Computed values

[PBE0@PBE] wurtzite CdTe(11-20) in P63mc, t_film = 9.2 Å: computed smallest direct gap = 2.972 eV [measured: CdTe (P63mc): band gap = 1.47 eV (film, UV-Vis absorption)]
[PET-OMat-S (machine-learned potential)] B2 WMo(110) in Pm-3m, t_film = 13.3 Å: surface energy = 3.00 J/m²
[r2SCAN] Sn3Ge4Si3 in P1: lattice constant a = 4.157 Å, lattice constant b = 5.868 Å, lattice constant c = 10.92 Å
[PET-OMat-S (machine-learned potential)] LiAsSe2 in C2/m: volume = 22.7 Å³ per atom [measured: LiAsSe2 (Cc): volume = 21.74 Å³/atom (100 K, diffraction)]